Computed values

Compound & Space group & observed & Theory & Calculated smallest direct gap [eV] \\
\hline
α-nitrogen (N) & - & N2 (Pa-3): optical gap 8.5 eV (film, 6 K, VUV absorption) & DD-r²SCANH & 14.58 \\
Ge$_{5}$S$_{3}$Te$_{2}$ & Immm & - & HISS & 0.317 \\